{"formula": "antifluorite Mg2Si", "xc": "r2SCAN+rVV10", "volume [Å³/atom]": 21.0, "observed": "volume = 21.22 Å³/atom (diffraction)"}
{"formula": "CdIn4Sb4Se", "sg": "R3m", "case": "(11-23) surface plane", "xc": "r2SCAN+rVV10", "surface energy [J/m2]": 0.62}
{"formula": "Sr3Au4Al4", "sg": "I-43m", "case": "(211) surface plane", "xc": "DFT-r2SCAN", "surface energy [J/m2]": 0.88}
{"formula": "MgCd2Se3", "sg": "Cc", "case": "(101) surface plane", "xc": "r2SCAN+rVV10", "surface energy [J/m2]": 0.53}
{"formula": "MgSc2Se4 spinel", "xc": "DFT-r2SCAN", "electronic permittivity by r2SCAN": 6.64}
{"formula": "Ba2SiSe2S2", "sg": "P21/m", "xc": "a fit to the RPA's screening (on r2SCAN's bands)", "inverse range of the screening [Å⁻¹]": 1.22}
{"formula": "Ag3BiSe3", "sg": "R3c", "case": "temperature: 300, doping: 20", "xc": "r2SCAN with spin-orbit coupling", "conductivity mass with 10²⁰ electrons per cm³ at 300 K [mₑ]": 0.64, "peak power factor with electrons at 300 K for 10 fs [μW/(cm K²)]": 9.4, "peak power factor with electrons at 300 K for 10 fs along the best axis [μW/(cm K²)]": 11.5, "conductivity mass with 10²⁰ holes per cm³ at 300 K [mₑ]": 0.43, "peak power factor with holes at 300 K for 10 fs [μW/(cm K²)]": 2.6, "peak power factor with holes at 300 K for 10 fs along the best axis [μW/(cm K²)]": 3.1}
{"formula": "Ru2Ge", "sg": "Pnma", "case": "(013) surface", "xc": "DFT-r2SCAN", "surface energy [J/m2]": 1.92}
{"formula": "Zr6RuO", "sg": "P-1", "case": "(102) surface plane", "xc": "DFT-r2SCAN", "surface energy [J/m2]": 1.80}
{"formula": "monoclinic VTe2", "sg": "C2/m", "xc": "r2SCAN+rVV10", "density [g/cm³]": 6.53, "energy above competing phases [meV/atom]": 93, "cohesive energy [eV/atom]": 3.77, "states at Fermi level [per eV per atom]": 0.53}
{"formula": "La2MgCo2", "sg": "Cmmm", "case": "(041) surface", "xc": "DFT-r2SCAN", "surface energy [J/m2]": 0.93}
{"formula": "LaScGe", "sg": "I4/mmm", "xc": "DFT-PBEsol", "density [g/cm³]": 5.72, "energy above competing phases [meV/atom]": 9, "states at Fermi level [per eV per atom]": 1.35}